{"compound": "Mg2Ag5Zn", "space_group": "Pbam, no. 55", "method": "r²SCAN", "width of the energy range where the principal components of Re ε differ in sign [eV]": 0.00, "mean ε2 over 800–2500 nm (interband only, no Drude term)": 14}
{"compound": "Sc2RhPdAl4", "space_group": "Amm2, no. 38", "method": "r²SCAN", "Fermi-level DOS projected onto Sc 3d orbitals (per eV per Sc atom)": 0.97, "Fermi-level DOS projected onto Rh 4d orbitals (per eV per Rh atom)": 0.34, "Fermi-level DOS projected onto Pd 4d orbitals (per eV per Pd atom)": 0.15, "Fermi-level DOS projected onto Al 3p orbitals (per eV per Al atom)": 0.39}
{"compound": "RhPSe", "space_group": "Pca21, no. 29", "method": "r²SCAN shifted to the HSE06 gap", "refractive index at 589 nm for light polarized along a": 4.91, "refractive index for 589 nm light polarised parallel to the b-axis": 5.21, "refractive index for 589 nm light polarised parallel to the c-axis": 4.87}
{"compound": "W2MoMnB4", "space_group": "Pmm2, no. 25", "method": "r²SCAN", "L*": 79, "a* (CIELAB colour)": 0.00, "CIELAB b*": 3, "C* value in CIELAB color space": 3}
{"compound": "Cs2NaUOF5", "space_group": "I4mm, no. 107", "method": "r²SCAN+U", "magnetic moment per atom [μB per atom]": 0.20}
{"compound": "C7H5BrO2", "space_group": "P21/c, no. 14", "method": "r²SCAN+rVV10", "minimum H–O interatomic distance [Å]": 1.02, "minimum C–H interatomic distance [Å]": 1.08, "minimum C–O interatomic distance [Å]": 1.23, "minimum C–C interatomic distance [Å]": 1.38, "minimum C–Br interatomic distance [Å]": 1.90}
{"compound": "Fr2NaCrH6", "space_group": "P-3m1", "method": "r²SCAN shifted to the HSE06 gap", "refractive index perpendicular to the c axis at 589 nm": 1.73, "refractive index for 589 nm light polarised parallel to the c-axis": 1.72}
{"compound": "Rb2Zn(H2P2O7)2·2H2O", "space_group": "P-1, no. 2", "method": "r²SCAN", "C11 [GPa]": 69.6, "C12 [GPa]": 7.8, "C13 [GPa]": 7.4, "C22 [GPa]": 49.2, "C23 [GPa]": 12.5, "C33 [GPa]": 52.1}
{"compound": "Cs3BaMg2H9", "space_group": "P-3m1, no. 164", "method": "r²SCAN", "average volume per atom [A^3/atom]": 18.1}
{"compound": "RhZn5", "space_group": "Cmmm", "method": "r²SCAN", "number of electrons in occupied 4d states per Rh atom": 8.9, "barycentre of the filled part of the Rh 4d band referenced to the Fermi energy [eV]": -2.50, "number of electrons in occupied 3d states per Zn atom": 10, "barycentre of the filled part of the Zn 3d band referenced to the Fermi energy [eV]": -7.80}
{"compound": "C16H12Cl2N4Zn", "space_group": "P-1, no. 2", "method": "r²SCAN+rVV10 shifted to the HSE06 gap", "index of refraction at 589 nm for light polarized 34° from the c-axis": 1.76, "principal refractive index at 589 nm (axis close to the bc-plane normal)": 2.05, "589 nm refractive index along an indicatrix axis inclined at 40° to b": 2.10}
{"compound": "NaVOF4·H2O", "space_group": "Pna21, no. 33", "method": "r²SCAN", "average volume per atom [A^3/atom]": 11.4, "experimental value": "volume 11.33 Å³/atom (100 K, diffraction)"}
{"compound": "V2Se9", "space_group": "C2/c, no. 15", "method": "r²SCAN+rVV10 shifted to the HSE06 gap", "long-wavelength refractive index": 3.01, "optical permittivity ε_opt": 9.06, "refractive index n (λ = 589 nm)": 3.67, "Δn(λ → ∞)": 0.535, "birefringence Δn at 589 nm": 1.238, "energy at which direct absorption first reaches 1 per micrometre [eV]": 1.81}
{"compound": "AgRhF6", "space_group": "P-1", "method": "r²SCAN", "energy above the convex hull [meV/atom]": 0.0, "E_coh [eV/atom]": 3.29, "theoretical density [g cm⁻³]": 5.01}
{"compound": "ordered MgTe0.5Se0.5", "space_group": "R-3m, no. 166", "method": "r²SCAN", "first-order pressure coefficient of the electronic gap [meV/GPa]": 4.3, "computed change in band gap per unit volumetric strain [eV]": -0.25, "computed volume deformation potential of the minimum direct band gap [eV]": -1.81, "bulk modulus −V(∂P/∂V) [GPa]": 56.8}
{"compound": "CaAu3Sb", "space_group": "P21/c", "method": "r²SCAN", "maximum ρλ over the transport axes [×10⁻¹⁶ Ω m²]": 34.6}